formula & symmetry & case & experimental value & method & remark & result \\
\hline
TiCu2Sn & I4/mmm & on the lattice of TiPd2Sn & - & DFT-PBEsol & - & calculated electronic band gap 0.00 eV \\
Pb2MnO3 & Immm & - & - & hybrid DFT (HSE06) & not the ground state; without LO-TO splitting & highest optical phonon frequency at Γ 546 cm⁻¹ \\
LiKSO4 & I-4 & - & LiKSO4 (II, P63): size of the birefringence = 0.0006 (at 546.1 nm); LiKSO4 (hexagonal, P63): refractive index = 1.4717 (at 589 nm, along c) & r2SCAN+D4 & - & lowest q = 0 optical phonon frequency ν$_{opt}$ (minus sign if imaginary) -33.31 cm⁻¹; average high-frequency dielectric constant 2.049; long-wavelength index of refraction (isotropic average) 1.431; n$_{e}$ − n$_{o}$ -0.005 \\
orthorhombic GaAlNP & P222$_{1}$ & - & - & DFT-PBEsol & - & enthalpy of formation -0.50 eV/atom \\
trigonal BaZrV$_{2}$O$_{8}$ & P-3m1 & - & - & DFT-PBEsol & - & conduction-band effective mass 1.07 mₑ \\
CsCl-type LuPd & - & - & - & PET-OMAD-S (machine-learned potential) & without LO-TO splitting & highest optical phonon frequency at Γ 107 cm⁻¹ \\
trigonal Sn$_{4}$Ge$_{7}$Si & P3m1 & -3% (0001) biaxial strain & - & MACE-MPA-0 (machine-learned potential) & without LO-TO splitting & highest optical phonon frequency at Γ 327 cm⁻¹ \\
Ba2Ag2IBr5 & Cm & - & - & DFT-PBEsol & - & hole conductivity effective mass (directional harmonic mean) 0.863 mₑ; polycrystalline shear modulus in the Voigt-Reuss-Hill approximation 8.27 GPa; Young's modulus E in the Hill approximation 22.19 GPa; frequency of the highest optical mode at Γ in the computed cell 157.9 cm⁻¹; enthalpy of mixing ΔH$_{mix}$ from the C2/m end members BaAgI$_{3}$ and BaAgBr$_{3}$ 5.610 meV/atom; ν (Hill average) 0.342 \\
Mg3CdTe4 & P-43m & at 4 GPa & Mg3CdTe4 (alloy, F-43m): band gap = 2.8 eV (film) & hybrid DFT (HSE06) & - & calculated E$_{g}$ (direct) 3.016 eV \\
rhombohedral Mg$_{2}$SiGeSe$_{6}$ & R3 & - & - & DFT-PBEsol & without LO-TO splitting & highest optical phonon frequency at Γ 339 cm⁻¹ \\
rhombohedral NbS$_{2}$ & R-3m & - & - & r2SCAN+rVV10 & - & DOS within ~0.2 eV of E$_{F}$ 0.614 states/eV per atom; average Fermi velocity 4.402 10⁵ m/s \\
monoclinic BeZn$_{3}$Se$_{2}$STe & Cm & - & - & hybrid DFT (HSE06) & - & ρ$_{calc}$ 4.918 g/cm3; average nearest-neighbor distance ⟨d$_{NN}$⟩ 2.314 Å; lattice constant a 7.932 Å; cell length b 7.927 Å; c-axis lattice parameter 5.615 Å; lattice parameter β (conventional cell) 90.54 deg \\